Computed values

[rVV10] BCl (P4_2/nmc, No. 137) (remark: without LO-TO splitting): highest zone-center phonon frequency = 1338 cm⁻¹ [expt.: highest zone-centre phonon 1302 cm⁻¹ (Raman and infrared spectroscopy)]
[GGA-PBEsol] BaLa2Se3 (P-3m1, No. 164) (remark: without LO-TO splitting): highest zone-center phonon frequency = 183 cm⁻¹
[PET-OMat-S (machine-learned potential)] Mg2CoZn2In (C2/m, No. 12) (remark: without LO-TO splitting): highest zone-center phonon frequency = 278 cm⁻¹
[HSE] K2CdZrO4 (I-4) (remark: doubtful: it relaxed to a cell whose proportions differ from the given one's by over 8%; without LO-TO splitting): highest zone-center phonon frequency = 735 cm⁻¹
[r²SCAN] CsBrF6 (R-3m, No. 166), +1.5% (11-20) biaxial strain (remark: without LO-TO splitting): highest zone-center phonon frequency = 558 cm⁻¹ [expt.: unstrained CsBrF6 (R-3): highest zone-centre phonon 562 cm⁻¹ (powder, Raman)]
[MACE-MPA-0 (machine-learned potential)] Hf4PbGe (I422) (remark: without LO-TO splitting): highest zone-center phonon frequency = 197 cm⁻¹
[GFN1-xTB (tight binding)] Pd8Te (I4/mmm, No. 139), [001] axis strained uniaxially by +2% (remark: without LO-TO splitting): highest zone-center phonon frequency = 183 cm⁻¹
[HSE] Hg2InAlI4 (P1), +2.25% biaxial strain in the (001) plane, other dimensions held (remark: without LO-TO splitting): highest zone-center phonon frequency = 337 cm⁻¹